Computed values

Task: estimate the SevenNet-l3i5+D3(BJ) (machine-learned potential) result for β-NNbO.
Answer: formation energy -1.70 eV per atom

Task: estimate the LDA result for AlGaIn₂P₄ [R3m, rhombohedral].
Answer: calculated energy gap 0.85 eV
Measurements on Al0.25Ga0.25In0.5P (alloy, F-43m) find a band gap of 2.25 eV (disordered alloy, at direct-indirect crossover composition).

Q: What does PBE give for zinc-blende CdS [F-43m]?
A: The formation energy is -0.73 eV per atom.
In the lab, it shows a formation enthalpy of -147.6 kJ/mol, or -0.7651 eV/atom (powder, 298 K, oxide melt drop solution calorimetry).

Task: estimate the PBEsol+D3(BJ) result for a 2D sheet of GaTe₂Tl (remark: doubtful).
Answer: ionization energy 4.21 eV

Q: What does r2SCAN give for zinc-blende SiGe [F-43m] (-0.75% biaxial strain in the (001) plane)?
A: The calculated energy gap is 0.68 eV.
In the lab, Si0.5Ge0.5 (alloy, amorphous) shows an optical gap of 1.43 eV (film, hydrogenated a-Si,Ge:H, about 50 at.% Ge, magnetron sputtered, Tauc plot).

Task: estimate the PBE+D3(BJ) result for PtTe₄V [P2/m, monoclinic] (under biaxial strain of -1.5% in the (100) plane).
Answer: net magnetization 0.27 μB per atom

Task: estimate the PET-OMat-S (machine-learned potential) result for N₈Si₃Zr₃ [R3, rhombohedral] (under biaxial strain of -1.2% in the (0001) plane).
Answer: strain energy per atom 2.823 meV/atom and mean in-plane stress σ∥ (positive = tensile) -3.231 GPa

Q: What does PBE0@PBE give for F₆LiSb [R3̄, rhombohedral]?
A: The calculated energy gap is 8.15 eV.

Q: What does PBE give for TlSe-type STl (at 2 GPa)?
A: The calculated energy gap is 0.30 eV.
When STl (I4/mcm) at ambient pressure is measured, the band gap is 0.9 eV.

Q: What does PBEsol give for HfNbNi₂ [P4/mmm, tetragonal] (at 6 GPa)?
A: The V/N is 14.2 Å^3/atom.

Task: estimate the PBE result for LuO₆Y₃ [R3, rhombohedral].
Answer: electron effective mass 0.47 m₀

Q: What does r2SCAN give for HfGeSi2O8 [P3m1]?
A: The electron effective mass is 0.62 m₀.